DFT results

Compound & Symmetry & Case & Method & Result & measured \\
\hline
triclinic C14H6Mn2O6 & P-1 & at 6 GPa & HSE06+D3 & atomic volume 9.5 Å^3/atom & C14H6Mn2O6 (P-1) at ambient pressure: volume = 12.14 Å³/atom (150 K, diffraction) \\
tetragonal Cu4 Sn2 Sr1 & I4/mcm & +2.4% biaxial strain in the (001) plane, other dimensions held & HSE12s & computed energy band gap 0.00 eV & - \\
orthorhombic ordered Ba0.5Ca0.5Mg2Sb2 & Cmmm & - & HSE06 & formation energy -0.76 eV atom⁻¹ & - \\
Mo2SSe3 & Pm & - & rev-vdW-DF2 & formation energy -0.65 eV atom⁻¹ & - \\